Simulation summary

orthorhombic BeSiN2 (Pna21) was studied in GGA-PBE, where its ΔH_f equals -1.2 eV atom⁻¹. Within GGA-PBEsol, W3Ti2HfN6 (P3m1) is found to have a ΔH_f of -1.0 eV atom⁻¹. Within r²SCAN, TiSrLiH6 (F-43m) (remark: doubtful: it includes the strain energy of another functional's geometry) is found to have a ΔH_f of -0.3 eV atom⁻¹. Within GGA-PBEsol, BiPd2Sb (P-6m2) is found to have a ΔH_f of -0.4 eV atom⁻¹. L10 ZnNi was studied in r²SCAN (remark: doubtful: it includes the strain energy of another functional's geometry), where its ΔH_f equals -0.2 eV atom⁻¹. Ga2PSb (P-4m2) (P-4m2 order with 17% unlike pairs) was studied in SevenNet-0 (machine-learned potential), where its ΔH_f equals -0.2 eV atom⁻¹. TaHf2C3 (I4/mmm) was studied in PET-OMat-S (machine-learned potential), where its ΔH_f equals -0.9 eV atom⁻¹. Within GGA-PBEsol, TaBiO4 (C2/c) is found to have a ΔH_f of -2.3 eV atom⁻¹. Within RPBE, ZnSc2SiO6 (P-6m2) (remark: doubtful: it includes the strain energy of another functional's geometry) is found to have a ΔH_f of -2.5 eV atom⁻¹. Within GGA-PBE, GaInO2 (Cmmm) is found to have a ΔH_f of -1.3 eV atom⁻¹. Sb2S2Te (I4_1md) was studied in GGA-PBEsol, where its ΔH_f equals -0.1 eV atom⁻¹. GeY2Sb2Te7 (P3m1) was studied in LDA (remark: doubtful: it includes the strain energy of another functional's geometry), where its ΔH_f equals -0.7 eV atom⁻¹. Cu2TiZr (P4mm) was studied in r²SCAN (remark: doubtful: it includes the strain energy of another functional's geometry), where its ΔH_f equals -0.1 eV atom⁻¹. GaYO3 (R-3c) was studied in LDA (remark: doubtful: it includes the strain energy of another functional's geometry), where its ΔH_f equals -3.0 eV atom⁻¹. Sc2YN3 (Immm) was studied in LDA (remark: doubtful: it includes the strain energy of another functional's geometry), where its ΔH_f equals -2.2 eV atom⁻¹. Within GGA-PBE, NiPt3GeSi3 (Pm) is found to have a ΔH_f of -0.6 eV atom⁻¹. Within SevenNet-l3i5 (machine-learned potential), HfTiO4 (R-3m) is found to have a ΔH_f of -3.1 eV atom⁻¹. Experimentally, HfTiO4 (orthorhombic alpha-PbO2 type, disordered, Pbcn) has a formation enthalpy of -2034 kJ/mol (powder, 298 K, oxide-melt solution calorimetry with tabulated oxide enthalpies). Within GGA-PBE, NiMoSi (F-43m) is found to have a ΔH_f of 0.0 eV atom⁻¹. Within r²SCAN+rVV10, CdI2-type IrTe2 is found to have a ΔH_f of -0.3 eV atom⁻¹. InCuO2 (P4mm) was studied in LDA, where its ΔH_f equals -1.0 eV atom⁻¹. Within LDA, Lu2RuFeSi2 (P-4m2) (remark: doubtful: it includes the strain energy of another functional's geometry) is found to have a ΔH_f of -0.8 eV atom⁻¹. Sn2WS3Se3 (P3m1) was studied in PET-OMat-S (machine-learned potential) (remark: doubtful: it includes the strain energy of another functional's geometry), where its ΔH_f equals -0.3 eV atom⁻¹. CuO (P4_2/mmc) was studied in LDA, where its ΔH_f equals -0.8 eV atom⁻¹. When CuO (tenorite, C2/c) is measured, the formation enthalpy is -157.3 kJ/mol, or -0.8152 eV/atom (298 K). InKSe2 (I-42d) was studied in MACE-MPA-0 (machine-learned potential), where its ΔH_f equals -0.9 eV atom⁻¹. Within GGA-PBEsol, AlTi2As3 (P-6m2) is found to have a ΔH_f of -0.6 eV atom⁻¹. Ti3InO6 (R3) was studied in GGA-PBE (remark: doubtful: it includes the strain energy of another functional's geometry), where its ΔH_f equals -2.6 eV atom⁻¹. Within LDA, Ga5AlAs6 (P31m) is found to have a ΔH_f of -0.3 eV atom⁻¹. InB7N8 (P-6m2) was studied in PET-OMat-S (machine-learned potential) (remark: doubtful: it includes the strain energy of another functional's geometry), where its ΔH_f equals 0.1 eV atom⁻¹. VZrS4 (P-3m1) was studied in r²SCAN (remark: doubtful: it includes the strain energy of another functional's geometry), where its ΔH_f equals -1.3 eV atom⁻¹. Sn3Ge3Si2 (Pmm2) was studied in PET-OMAD-S (machine-learned potential), where its ΔH_f equals 0.1 eV atom⁻¹. TiAl2SrO6 (R32) was studied in GGA-PBE, where its ΔH_f equals -2.8 eV atom⁻¹. ZrSiC2 (P3m1) was studied in SevenNet-0 (machine-learned potential), where its ΔH_f equals -0.1 eV atom⁻¹.